We ran AM05 on Cd3SSeTe(010) surface (space group #8) (film 6.5 angstroms in thickness) and found that its surface energy γ is 0.32 J m-2.

We ran r²SCAN+D4 on a free-standing 2D crystal of ordered In0.5Ga0.5Se (space group #160) (4-layer stack) and found that its computed direct band gap is 0.931 eV.

When TiPbSr2O6 (space group #87) is calculated with MACE-MPA-0 (machine-learned potential), the E_form is -2.55 eV atom⁻¹.

We ran r²SCAN on the (001) surface of Ta3Ge5Si (space group C2) (20.3 Å film) (remark: doubtful: it includes the strain energy of another functional's geometry) and found that its surface energy γ is 1.83 J m-2.

When B33 PtZr is calculated with CHGNet 0.3.0 (machine-learned potential) (remark: doubtful: it relaxed to a cell whose proportions differ from the given one's by over 8%), the cell volume per atom is 19.6 Å^3/atom. Experimentally, PtZr (Pm-3m) has a volume of 18.13 Å³/atom (diffraction).

We ran GGA-PBEsol on Sc2InGaAl4O12 (space group P1) and found that its mixing enthalpy with respect to Cm ScGaAl2O6 and Cm ScInAl2O6 is 0.787 meV/atom.

We ran HSE06 on erlichmanite (OsS2) and found that its computed direct band gap is 0.994 eV.

When an O-on-N substitution (O_N) (next to 1 Mg and 3 Sn) in SnMgN2 (space group #156) (O doping level: 12.5%) is calculated with GGA-PBEsol, the cell length a is 3.459 Å, the c is 5.512 Å, the avg. dopant–NN distance (4 neighbors) is 2.177 Å and the atomic volume change ΔΩ/Ω_0 is 1.695 %.